Computed values

With r²SCAN+rVV10, we obtain for orthorhombic La3N2Cl3 (No. 63) a net spin moment of 0.00 μB/atom.
Calculations on monoclinic Cu2ZnSnTe2Se2 (No. 5) with DFT (r2SCAN) (remark: no self-trapped carrier was found) yield a self-trapping energy of the hole polaron of 0.00 eV.
Calculations on the (031) surface of La3ZnO (Imma) with DFT (r2SCAN) (remark: perhaps lowered by a distortion) yield a γ_surf of 0.91 J m⁻².
With r²SCAN+rVV10, we obtain for monoclinic TbNbO4 (No. 13) a formation enthalpy of -3.54 eV per atom.
With r²SCAN+rVV10, we obtain for a (101)-oriented tetragonal Si2H2S3 surface (No. 114) a VBM depth below vacuum of 6.56 eV.
With DFT (r2SCAN), we obtain for monoclinic Pt2Bi3Sb (No. 4) a formation enthalpy of -0.32 eV per atom.
As measured, GaS (P63/mmc) has a bulk modulus of 37 GPa. With DFT (r2SCAN), we obtain for orthorhombic GaS (No. 58) a bulk modulus K of 38 GPa.
With DFT (r2SCAN), we obtain for the (010) surface of Ca2ZnAs2 (Cmc21) a γ_surf of 0.86 J m⁻².
With DFT (r2SCAN), we obtain for tetragonal GaAlSb2 (No. 115) a computed direct band gap of 0.89 eV.
Calculations on a (110)-oriented full-Heusler Fe2MnSi surface (slab: large) with learned potential, on a structure that it relaxed and DFT didn't yield a MLIP adsorption energy of N (MLIP-relaxed structure, no DFT relaxation) of -1.08 eV, a MLIP adsorption energy of O (MLIP-relaxed structure, no DFT relaxation) of -1.11 eV and an E_ads(N) − E_ads(O) from an MLIP (MLIP-relaxed structure, no DFT relaxation) of 0.031 eV.
With DFT (r2SCAN), we obtain for monoclinic ZnTeO4 (No. 14) a bulk modulus K of 146 GPa.
Calculations on interstitial Se in Ge2AsTe6 (C2/c) with r²SCAN+rVV10 (remark: with one Te atom pushed out of its site) yield a ΔV on adding one Se atom of 48.7 Å3.
Calculations on a (111)-oriented tetragonal Ta11Pt4 surface (No. 136) with DFT (r2SCAN) yield a γ_surf of 2.83 J m⁻².
With DFT (r2SCAN), we obtain for tetragonal Mn6FeZnN2 (No. 123) a modulus of elasticity in shear of 85 GPa and an E-modulus of 207 GPa.
With DFT (r2SCAN), we obtain for orthorhombic YFe2GaC (No. 63) a V/N of 14.3 Å^3/atom.
With DFT (r2SCAN), we obtain for Cu7Ge3 (C2/m) a net spin moment of 0.00 μB/atom.
With the study of adsorption in HSE06 (starting from r²SCAN's structures), we obtain for a (114)-oriented tetragonal Ir4Zn3Si surface (No. 139) a HSE06-calculated hydrogen adsorption energy ΔE_H of -0.81 eV, a ΔE_ads(CO) at the HSE06 level of -2.514 eV and a HSE06 adsorption energy of H relative to that of CO of 1.71 eV.
With DFT (r2SCAN), we obtain for orthorhombic SrNbO3 a formation enthalpy of -3.10 eV per atom.
Calculations on Hg2SiS4 (I-4) with r²SCAN+rVV10 yield a V/N of 22.6 Å^3/atom.
With DFT (r2SCAN), we obtain for a (20-21)-oriented hexagonal ScAgGe surface (No. 189) a γ_surf of 1.29 J m⁻².
As measured, Cu3Ge (Pmmn) has a work function of 4.47 eV (epitaxial film on sapphire, average value, Kelvin probe force microscopy). With DFT (r2SCAN), we obtain for a (211)-oriented cubic Cu3Ge surface (No. 221) a work function φ of 4.64 eV.
With DFT (r2SCAN), we obtain for the (20-25) surface of Pd15P2 (R-3) a γ_surf of 1.44 J m⁻².
With DFT (r2SCAN), we obtain for CoTeO3 (Pnma) a bulk modulus K of 101 GPa.
With DFT (PBEsol), we obtain for orthorhombic Hf3AlC (No. 63) a V/N of 17.0 Å^3/atom.
With hybrid DFT (HSE06), we obtain for monoclinic NiIn7V8O32 (No. 12) (remark: the magnetic order is undecided) a max. atomic moment of 0.92 μ_B and a volume magnetization μ0M of 0.02 T.
With r²SCAN+rVV10, we obtain for triclinic PdIn24As7Se48 (No. 1) a modulus of elasticity in shear of 10 GPa and an E-modulus of 27 GPa.
With DFT (r2SCAN), we obtain for tetragonal MgCdSi2P4 (No. 82) a computed direct band gap of 1.72 eV.
With DFT (r2SCAN), we obtain for a dilute solid solution of germanium in Ti5Al2C3 MAX phase a heat of solution of germanium on the carbon sublattice of 2.11 eV, a heat of solution of germanium on the carbon sublattice at the solubility limit of 3.52 eV and a volume change per Ge atom substituting for C of 13.8 Å3.
Experimentally, NiTa2O6 (P42/mnm) has a volume of 11.33 Å³/atom (diffraction). Calculations on NiTa2O6 (P42/mnm) with r²SCAN+U+rVV10 yield a V/N of 11.2 Å^3/atom.
Calculations on a (100)-oriented antiperovskite Mn3ZnN surface with DFT (r2SCAN) yield a γ_surf of 1.39 J m⁻².
With r²SCAN, over all directions, we obtain for monoclinic LiTl3O2 (No. 12) an effective mass of electrons of 0.44 m0.
Calculations on ZrPdAl (Amm2) with DFT (PBEsol) yield a formation enthalpy of -0.72 eV per atom.